r2SCAN+D3(BJ) run on MoTaS3Se (Cm) finished: length of lattice vector a = 12.38 Å, b-axis length = 3.291 Å, lattice constant c = 5.697 Å
DFT-r2SCAN run on YRu2GeP (I4mm), Ni substituting for Ru, 1 in 10 finished: length of lattice vector a = 4.084 Å, lattice constant c = 9.834 Å, average bond length at the dopant site (4 nearest neighbors) = 2.378 Å, atomic volume change ΔΩ/Ω_0 = -0.942 %
DFT-r2SCAN run on Hf3Ti3AlIn (Pmm2) finished: length of lattice vector a = 4.860 Å, b-axis length = 5.875 Å, lattice constant c = 5.412 Å, theoretical density = 8.822 g/cc, average nearest-neighbor distance ⟨d_NN⟩ = 2.929 Å, mean bond length at the Al site for 12-fold coordination = 3.010 Å
DFT-PBEsol run on AgSc5Se8 (I-4m2) finished: length of lattice vector a = 7.871 Å, lattice constant c = 11.12 Å
DFT-r2SCAN run on Ag2TeS2Se (Cmc21), P substituting for Se, 1 in 4 finished: length of lattice vector a = 11.23 Å, b-axis length = 8.538 Å, lattice constant c = 6.573 Å, average bond length at the dopant site (3 nearest neighbors) = 2.425 Å, atomic volume change ΔΩ/Ω_0 = -2.509 %
DFT-r2SCAN run on NiIrV6 (Pm-3), Co incorporated on the Ir sublattice (Co_{Ir}), 1-in-4 replacement finished: length of lattice vector a = 4.682 Å, average bond length at the dopant site (12 nearest neighbors) = 2.588 Å, atomic volume change ΔΩ/Ω_0 = -1.168 %
DFT-r2SCAN run on TeO3 (R-3c), Lu incorporated on the Te sublattice (Lu_{Te}), x_Lu = 25% finished: length of lattice vector a = 5.014 Å, lattice constant c = 14.32 Å, average bond length at the dopant site (6 nearest neighbors) = 2.169 Å, atomic volume change ΔΩ/Ω_0 = 12.62 %
DFT-HSE06 run on Sr2BaO3 (Immm), Ca incorporated on the Ba sublattice (Ca_{Ba}), x_Ca = 20% finished: length of lattice vector a = 3.701 Å, b-axis length = 5.236 Å, lattice constant c = 11.13 Å, average bond length at the dopant site (6 nearest neighbors) = 2.524 Å, atomic volume change ΔΩ/Ω_0 = -2.611 %
DFT-r2SCAN run on Y8GeP3Te4 (R-3m), I incorporated on the Te sublattice (I_{Te}) (site 1 of 2), 1-in-8 replacement finished: length of lattice vector a = 8.305 Å, lattice constant c = 21.27 Å, average bond length at the dopant site (6 nearest neighbors) = 3.217 Å, atomic volume change ΔΩ/Ω_0 = 0.358 %
DFT-r2SCAN run on NbHfN2 (Pbcm) finished: length of lattice vector a = 6.114 Å, b-axis length = 5.288 Å, lattice constant c = 5.508 Å
DFT-r2SCAN run on RbAg3Br6 (P1) finished: length of lattice vector a = 7.299 Å, b-axis length = 7.304 Å, lattice constant c = 7.357 Å
DFT-r2SCAN run on thortveitite-type Yb2Si2O7 finished: length of lattice vector a = 6.788 Å, b-axis length = 8.877 Å, lattice constant c = 4.752 Å, lattice parameter β (conventional cell) = 102.1 ° [lab value: a = 6.801, b = 8.875, c = 4.707 Å (on the paper's own axes)]
DFT-r2SCAN run on Mo2AgLaO8 (I-4), Cu incorporated on the Ag sublattice (Cu_{Ag}), 1-in-4 replacement finished: length of lattice vector a = 5.358 Å, lattice constant c = 11.55 Å, average bond length at the dopant site (8 nearest neighbors) = 2.557 Å, atomic volume change ΔΩ/Ω_0 = -0.829 %
DFT-r2SCAN run on ordered Ta0.875Nb0.125N (C2), O incorporated on the N sublattice (O_{N}) (site 4 of 4), 1-in-24 replacement finished: length of lattice vector a = 6.478 Å, b-axis length = 5.091 Å, lattice constant c = 10.53 Å, average bond length at the dopant site (6 nearest neighbors) = 2.252 Å, atomic volume change ΔΩ/Ω_0 = 0.068 %
DFT-r2SCAN run on TaW2Mo (P4mm) finished: length of lattice vector a = 3.190 Å, lattice constant c = 6.397 Å
DFT-r2SCAN run on Ga4Co2TaZr11 (Amm2) finished: length of lattice vector a = 6.725 Å, b-axis length = 13.45 Å, lattice constant c = 7.766 Å
DFT-r2SCAN run on CoPt7 (Fm-3m), Ir substituting for Co, 1 in 4 finished: length of lattice vector a = 7.832 Å, average bond length at the dopant site (12 nearest neighbors) = 2.784 Å, atomic volume change ΔΩ/Ω_0 = 0.468 %
DFT-r2SCAN run on Co21Mn2B6 (Fm-3m), Ni incorporated on the Co sublattice (Ni_{Co}) (3-fold site), 1-in-21 replacement finished: length of lattice vector a = 10.42 Å, average bond length at the dopant site (3 nearest neighbors) = 2.059 Å, atomic volume change ΔΩ/Ω_0 = 0.244 %
DFT-r2SCAN run on AlHf3N (Cmcm) finished: length of lattice vector a = 3.310 Å, b-axis length = 11.34 Å, lattice constant c = 8.855 Å, theoretical density = 11.52 g/cc, average nearest-neighbor distance ⟨d_NN⟩ = 2.364 Å, mean bond length at the Hf site for 2-fold coordination = 2.247 Å [lab value: AlHf3N (phase not stated): density 11.2 g/cm³ (ceramic)]
DFT-PBEsol run on Pd2AgSe4 (I41/amd), Cu substituting for Ag, 1 in 4 finished: length of lattice vector a = 7.474 Å, lattice constant c = 10.59 Å, average bond length at the dopant site (4 nearest neighbors) = 2.419 Å, atomic volume change ΔΩ/Ω_0 = -1.911 %
DFT-r2SCAN run on Ga3AlP2As2 (Cmm2) finished: length of lattice vector a = 7.864 Å, b-axis length = 7.866 Å, lattice constant c = 5.566 Å
DFT-r2SCAN run on Zn2Sr (P63/mmc) finished: length of lattice vector a = 5.874 Å, lattice constant c = 8.932 Å
DFT-r2SCAN run on K2H6SnO6 (R-3), Ba substituting for K, 1 in 8 finished: length of lattice vector a = 6.551 Å, average bond length at the dopant site (12 nearest neighbors) = 2.851 Å, atomic volume change ΔΩ/Ω_0 = 2.352 %
DFT-r2SCAN run on InPt6W (P4/mmm), Ga incorporated on the In sublattice (Ga_{In}), 1-in-4 replacement finished: length of lattice vector a = 3.951 Å, lattice constant c = 8.007 Å, average bond length at the dopant site (12 nearest neighbors) = 2.817 Å, atomic volume change ΔΩ/Ω_0 = -0.880 %